DFT results

With GGA-PBEsol, we obtain for NdMn2Si2 (I4/mmm) a lattice constant a of 3.874 Å and a lattice constant c of 10.46 Å. Experiment gives it a = 4.008 Å (X-ray diffraction).
Calculations on a slab model of the (101) surface of BaFe2As2 (thickness ≈ 8 Å, Bi substituted for the outermost As) with GGA-PBE yield a calculated band gap of 0.00 eV.
With GGA-PBEsol, we obtain for the (11-20) Ti2AlC MAX phase surface (d_slab = 6.1 Å) a mean distance to the nearest neighbour of 2.193 Å, a distance between the film's outermost nuclei of 4.427 Å and a shortest distance between two atoms of 1.978 Å.
Calculations on a freestanding sheet of TeSeO6 (C2) (2-layer-thick film) with HSE06@PBE yield an ionization potential of 10.46 eV.
With RPBE, we obtain for the (100) Ti2Mo3 surface (C2/m) (d_slab = 6.3 Å) a density of states within about 0.2 eV of the Fermi level of 1.248 states/eV per atom.
With GGA-PBE, we obtain for the (001) Ru2Pt surface (Immm) (d_slab = 4.1 Å) a work function of 4.24 eV.
Calculations on Hf3S4Se2 (C2/m) with PBE+D3(BJ) (remark: doubtful) yield a hole mass (harmonic mean over directions) of 0.275 m_e.
Calculations on Hf2ZrSe6 (C2/m) with DFT-LDA (remark: doubtful: it includes the strain energy of another functional's geometry) yield a formation energy of -1.39 eV/atom.
Calculations on a sheet of NiO8ICl (R3) (1 layer) with r2SCAN+rVV10 (remark: doubtful) yield an electron affinity of 6.55 eV.
Calculations on the (100) Sc4O3Se2S surface (C2) (d_slab = 4.4 Å) with GGA-PBE yield an electron affinity of 3.65 eV.
Calculations on CsKPO3F (Pnma) with SevenNet-0 (machine-learned potential) yield a bulk modulus of 21 GPa.
With HSE, we obtain for HfTiO4 (Pmc21) a calculated widest gap near the Fermi level of 4.327 eV and a calculated gap between filled and empty levels of 4.327 eV. Experimentally, HfTiO4 (orthorhombic, Pbcn) has an optical gap of 3.42 eV (film, annealed, indirect allowed transition, XPS Hf:Ti 0.38:0.62, optical absorption).
With GGA-PBEsol, we obtain for La4O4SSe (P2/m) a lattice constant a of 6.984 Å, a lattice constant b of 4.030 Å, a lattice constant c of 6.985 Å, a density of 6.171 g/cm³, a mean distance to the nearest neighbour of 2.520 Å and a mean distance from S to its 6 nearest neighbours of 3.044 Å.
With r²SCAN, we obtain for In3Ga3SbAs5 (Cm) a volume of 26.6 Å³/atom.
Calculations on a phosphorus dopant on an oxygen site (site 2 of 2) in SnO2 (Cmmm) (doped with 25% phosphorus and biaxially strained by -2.4% in the (110) plane) with GGA-PBE yield a lattice constant a of 6.688 Å, a lattice constant b of 8.850 Å, a lattice constant c of 3.165 Å, a mean distance from the doped site to its 3 nearest neighbours of 2.675 Å and a change in volume per atom of 27.36 %.
With GGA-PBEsol, we obtain for ordered Mg0.1Zn0.1Cd0.8Se (Pm) a hole mass (harmonic mean over directions) of 0.168 m_e.